compound	space group	case	lab value	theory	remark	result
BaKPS4(302) slab	Pnma, orthorhombic	-	-	DFT-r2SCAN	perhaps lowered by a distortion	surface energy 0.2 J/m2
WMg3N4	Pmn2_1, orthorhombic	gap: G0W0, wavelength: 589, thickness: 500	-	r2SCAN with independent particles and G0W0's gap, at 589 nm	-	refractive index at 589 nm, if that lies below the direct gap 2.19; birefringence at 589 nm, if that lies below the direct gap 0.032
Al2PbO4	Ama2, orthorhombic	-	-	derived from AFQMC on cohesion (with the RPA's size correction)	-	correlation contribution to the cohesive energy 1.91 eV per atom
YScS2	R-3m	-	-	DFT-r2SCAN	-	volume 19 Å³/atom
CoTeO3	Pbca	-	-	DFT-r2SCAN	-	net magnetic moment 0.0 μB/atom
Fe3MnO5	Cmcm, orthorhombic	double counting: fixed, bands: pbesol, kelvin: 600	-	PBEsol+DMFT at 600 K with a fixed double counting	-	magnetic ions' share of the states at the poorer edge of the gap by DMFT, taken as 0 if there is no gap or a wide band sets it 0.00 %
thortveitite-type In2Ge2O7	-	-	band gap 4.43 eV	G0W0 with the Bethe-Salpeter equation (from r2SCAN)	-	computed optical gap by G0W0 and the Bethe-Salpeter equation 4.25 eV; energy of the lowest direct exciton by G0W0 and the Bethe-Salpeter equation 4.25 eV; computed binding energy of the exciton that the optical gap counts 0.28 eV
ZrSeS	P2_1/m, monoclinic	-	-	diffusion Monte Carlo on cohesion (with LDA's fixed nodes, against r2SCAN+rVV10)	-	correction by diffusion Monte Carlo to the cohesive energy -0.09 eV per atom
Ca4AsCl5	Cmmm, orthorhombic	-	-	diffusion Monte Carlo on cohesion (with LDA's fixed nodes, against r2SCAN)	-	correction by diffusion Monte Carlo to the cohesive energy -0.08 eV per atom
hexagonal Mn5Si3	P6_3/mcm, hexagonal	-	-	DFT-r2SCAN	-	lead of the best altermagnetic order over the best other -216.2 meV per magnetic atom
Ir3Zn2Si	Cmmm	-	-	DFT-r2SCAN	-	shear modulus 106 GPa; Young's modulus 278 GPa
InNiMgLi	F-43m, cubic	-	-	DFT-r2SCAN	-	density 5.45 g/cm³; energy above competing phases -6 meV/atom; states at Fermi level 0.39 per eV per atom
AlAsO4	I-4, tetragonal	-	-	diffusion Monte Carlo on cohesion (with LDA's fixed nodes)	-	cohesive energy by diffusion Monte Carlo 5.19 eV per atom
BiScB2O6	R-3, rhombohedral	-	-	AFQMC on the volume (with the RPA's size correction)	-	bulk modulus by AFQMC 148.5 GPa; volume by AFQMC 11.32 Å³ per atom; correction by AFQMC to the volume 0.1 %
C3H8S2	P2_1/c, monoclinic	-	-	r2SCAN+D4	-	shear modulus 5 GPa; Young's modulus 13 GPa
GaNi2	P6_3/mmc, hexagonal	-	-	the RPA on the bulk modulus (on r2SCAN's orbitals)	-	bulk modulus by the RPA 170 GPa
ThSi2-type YSi2(105) slab	-	-	-	DFT-r2SCAN	-	surface energy 0.6 J/m2
Al2Te2Se	Imm2	-	-	DFT-HSE06	-	bulk modulus in HSE06 24 GPa; shear modulus in HSE06 16 GPa; Young's modulus in HSE06 40 GPa
Ga2CuPdLa	P4/nmm, tetragonal	-	-	DFT-r2SCAN	-	formation energy -0.7 eV/atom
BaMg2Sb2	P-3m1	-	-	r2SCAN, harmonic	-	lowest optical phonon at Γ (negative if imaginary) by r2SCAN 72 cm⁻¹; highest phonon at Γ without the LO shift by r2SCAN 244 cm⁻¹; lowest phonon among the waves that double the cell (negative if imaginary) by r2SCAN 43 cm⁻¹; most imaginary phonon (negative, or 0 if there is none) by r2SCAN 0 cm⁻¹; top of the phonon spectrum by r2SCAN 266 cm⁻¹; mean phonon frequency by r2SCAN 139 cm⁻¹
YAl3O6	C2/c	-	-	G0W0 with the Bethe-Salpeter equation (from r2SCAN)	-	energy of the lowest direct exciton by G0W0 and the Bethe-Salpeter equation 6.96 eV; computed binding energy of the exciton that the optical gap counts 0.75 eV
SbTe	P-3m1	-	-	r2SCAN+rVV10	-	density 6.39 g/cm³; energy above competing phases 2 meV/atom; cohesive energy 2.76 eV/atom; states at Fermi level 0.02 per eV per atom
Mg5Si2O8F2	P2_1/c, monoclinic	-	-	r2SCAN+rVV10	-	shear modulus 79 GPa; Young's modulus 197 GPa
Co2Y2SiC	Immm, orthorhombic	-	-	DFT-r2SCAN	-	bulk modulus 125 GPa
G-phase Co16Sc6Si7	-	-	-	DFT-r2SCAN	-	formation energy -0.5 eV/atom
CoMgF6	C2/m, monoclinic	-	-	r2SCAN+U	-	largest atomic moment 0.87 μB; magnetisation 0.00 T
Ga2Ag4Ca	P4_2/mnm, tetragonal	-	-	DFT-r2SCAN	-	density 7.49 g/cm³; energy above competing phases 49 meV/atom; cohesive energy 2.96 eV/atom; states at Fermi level 0.36 per eV per atom
Cd2Ge2As3P	C2, monoclinic	-	-	DFT-r2SCAN	-	volume 25 Å³/atom
Bi5InHg2	Cm, monoclinic	-	-	r2SCAN+rVV10	-	density 10.77 g/cm³; energy above competing phases 106 meV/atom; cohesive energy 2.01 eV/atom; states at Fermi level 0.37 per eV per atom
SnAlCuS4	Imma, orthorhombic	-	-	a learned potential, at 300 K with vibrations, on a structure that the potential relaxed and DFT didn't	-	volume at 300 K with vibrations by a learned potential 18.85 Å³ per atom
Y2O4	C2/m, monoclinic	-	Y2O4 (P21/c): volume 17.16 Å³/atom (diffraction)	DFT-r2SCAN	-	volume 13 Å³/atom
AuSc2	Pnma, orthorhombic	-	-	DFT-r2SCAN	-	volume 21 Å³/atom